compound	space group	case	functional	remark	result	measured
Ce1 Ge3 Ir1	I4mm	-	PBEsol+SOC	-	density of states within about 0.2 eV of the Fermi level 1.694 states/eV per atom; largest spin moment on one atom 0.386 μB; largest orbital moment on one atom, in size 0.465 μB	ordered moment = 0.62 μB (for Ce, 1.5 K, powder neutron diffraction)
Nb2 Ni2 Zn3	C2/m	-	MACE-MPA-0 (machine-learned potential)	-	bulk modulus 139 GPa	-
Si1 U3	I4/mmm	initial structure: Fmmm	PBEsol	-	volume 18.4 Å³ per atom	Si1 U3 (Pm-3m): volume = 20.52 Å³/atom (diffraction)
HgPbZn2S3Se	Cm	-	PBEsol	-	electron effective mass 0.26 electron masses	-
Ba2 Ca1 Ru1 Se6	I4/m	under biaxial strain of -1.2% in the (001) plane	PBEsol	-	volume 26.3 Å³ per atom	-
Al1 Cu4 Ni2	R3m	-	PET-OMat-S (machine-learned potential)	-	formation energy -0.04 eV per atom	-
USn	Pm-3m	-	OFR2	-	formation energy 0.07 eV per atom	-
Hf4WN4	I4/m	+3.6% biaxial strain in the (100) plane	MACE-MPA-0 (machine-learned potential)	-	volume 12.9 Å³ per atom	-
ordered Y2CoIn0.5Ga1.5	Cm	uniaxially strained by +3% along [010]	r²SCAN	-	density of states within about 0.2 eV of the Fermi level 0.870 states/eV per atom	-
Al1 Au1 Cd2 Te4	I-42m	-	PBEsol	-	volume 31.8 Å³ per atom	-
C3H3BrO2	Cmc21	at 4 GPa	MACE-MPA-0+D3(BJ) (machine-learned potential)	-	volume 11.3 Å³ per atom	C3H3BrO2 (Cmc21) at ambient pressure: volume = 12.60 Å³/atom (291 K, diffraction)
C4 Nb4 Ti1	I4/m	uniaxially strained by -2% along [110]	vdW-DF-C09	-	density of states within about 0.2 eV of the Fermi level 0.466 states/eV per atom	-
Al1 B1 N2	Pca21	under biaxial strain of -3% in the (001) plane	PBEsol	-	theoretical band gap 4.39 eV	-
Co3 Cu1 Nb2	R-3m	under biaxial strain of +1% in the (10-10) plane	SevenNet-0 (machine-learned potential)	-	energy relative to the unstrained cell 2.148 meV/atom; mean in-plane stress, positive in tension 2.583 GPa	-
Al3 Pu1	R-3m	-	LDA	not the ground state	magnetic moment 1.34 μB per atom	-
B1 CdO	-	under biaxial strain of +1% in the (001) plane	HSE06	-	volume 13.1 Å³ per atom	unstrained CdO (Fm-3m): volume = 12.94 Å³/atom (diffraction)